Computed values

DFT (r2SCAN) gives Ti2NbVO8 in P2/m (+1.5% biaxial strain in the (001) plane, other dimensions held) a highest spin moment of any atom of 1.766 μB, a strain-induced change in total energy of 8.602 meV/atom and an average in-plane stress (tensile positive) of 5.914 GPa.
DFT (r2SCAN) gives Cs4IrS4 in C2/m (-1.5% uniaxial strain along [100]) (remark: not the ground state) a highest spin moment of any atom of 1.378 μB, a strain-induced change in total energy of 0.393 meV/atom and a uniaxial stress σ (positive in tension) of -0.231 GPa.
hybrid DFT (HSE06) gives Cr2VNb2N5 in P1 (P1 order) (remark: doubtful) a highest spin moment of any atom of 2.774 μB.
hybrid DFT (HSE06) gives MgFeCl6 in R-3 (spins alternating (0001) planes) a highest spin moment of any atom of 2.285 μB.
hybrid DFT (HSE06) gives VIrSe4 in C2/m a highest spin moment of any atom of 1.216 μB.
optPBE-vdW gives Ru2Ir9Co in P4/mmm (-1% biaxial strain in the (100) plane) (remark: doubtful) a highest spin moment of any atom of 0.377 μB.
DFT (r2SCAN) predicts that Mn3N in P6_322 (-1.6% biaxial strain in the (10-10) plane) has a highest spin moment of any atom of 3.158 μB, a strain-induced change in total energy of 5.947 meV/atom and an average in-plane stress (tensile positive) of -5.225 GPa.
hybrid DFT (HSE06) gives Sr2CuF6 in Cmce (-1% uniaxial strain along [100]) a highest spin moment of any atom of 0.802 μB.
DFT (PBEsol) predicts that MnGa2Se4 in I-4 (spins parallel) has a highest spin moment of any atom of 4.161 μB. When MnGa2Se4 (I-4) is measured, the ordered moment is 4.8 μB (for Mn, neutron powder diffraction at 4.2 and 3 K).
DFT (r2SCAN) gives Cs2VI5Br in I4mm a highest spin moment of any atom of 1.230 μB.
DFT (r2SCAN) gives TiVO3 in R3c a highest spin moment of any atom of 2.300 μB.
hybrid DFT (HSE06) predicts that Hg4MnSe4Te in I-4 has a highest spin moment of any atom of 4.560 μB.
hybrid DFT (HSE06) predicts that Li2MoF6 in P312 (-1% biaxial strain in the (0001) plane) has a highest spin moment of any atom of 1.725 μB.
DFT (PBEsol) gives USn3 in P4/mmm (+1.5% biaxial strain in the (110) plane) (remark: doubtful: the result may have an error that comes from the set-up or the analysis) a highest spin moment of any atom of 1.910 μB.
DFT (r2SCAN) gives BaFeSbO6 in P312 (spins alternating (10-11) planes) a highest spin moment of any atom of 2.539 μB and a ΔE relative to the FM-initialized calculation of -7.97 meV per Fe atom.
DD-RSH-CAM gives Ba2MnB2O6 in C2/m (spins alternating (010) planes) a highest spin moment of any atom of 4.687 μB.
hybrid DFT (HSE06) gives Gd3In5O12 in Ia-3d a highest spin moment of any atom of 6.963 μB.
DFT (r2SCAN) predicts that SrCu3O4 in Cmmm has a highest spin moment of any atom of 0.573 μB.
PBEsol+SOC gives C14H22CuN4 in P-1 (at 1 GPa) a highest spin moment of any atom of 0.002 μB.
hybrid DFT (HSE06) gives Ba2Fe2O5 in P4/mmm (remark: not the ground state) a highest spin moment of any atom of 4.058 μB. In experiments on BaFeO2.5 (monoclinic vacancy-ordered perovskite, P21/c), the ordered moment is 4.2 μB (for Fe, 300 K, neutron powder diffraction).
DFT (r2SCAN) gives Ca2MnO4 in I4/mmm (remark: not the ground state) a highest spin moment of any atom of 2.685 μB. In the lab, it shows an ordered moment of 2 μB (tetragonal, for Mn, 4.2 K).
hybrid DFT (HSE06) predicts that ErNiAs in F-43m has a highest spin moment of any atom of 3.009 μB.
OFR2 gives BaCu3O4 in Cmmm (remark: doubtful) a highest spin moment of any atom of 0.433 μB.
hybrid DFT (HSE06) predicts that GdSF in P4/nmm has a highest spin moment of any atom of 6.861 μB.
hybrid DFT (HSE06) predicts that hexagonal Gd2O3 in P-3m1 (-1.6% biaxial strain in the (11-20) plane) has a highest spin moment of any atom of 6.843 μB.
LDA (VWN)+U predicts that CrSCl in Pmmn has a highest spin moment of any atom of 2.925 μB.
hybrid DFT (HSE06) predicts that Cr2GaN in R3m has a highest spin moment of any atom of 2.818 μB. In the lab, Cr2GaN (P63/mmc) shows an ordered moment of 1.56 μB (for Cr, 6 K, neutron powder diffraction).
PBEsol+SOC predicts that CrAl in Fd-3m has a highest spin moment of any atom of 1.350 μB and a max. abs. orbital moment on a single atom of 0.004 μB.
DFT (PBEsol) predicts that LaMn2Si2N in Cmmm has a highest spin moment of any atom of 1.858 μB.
hybrid DFT (HSE06) gives PbRuO3 in Pnma (at 8 GPa) a highest spin moment of any atom of 1.380 μB.
r2SCAN+SOC gives RbCrTeO6 in P312 (at 10 GPa) a highest spin moment of any atom of 1.120 μB and a max. abs. orbital moment on a single atom of 0.004 μB.
hybrid DFT (HSE06) gives Rb2LiCrI6 in P-3m1 a highest spin moment of any atom of 3.163 μB.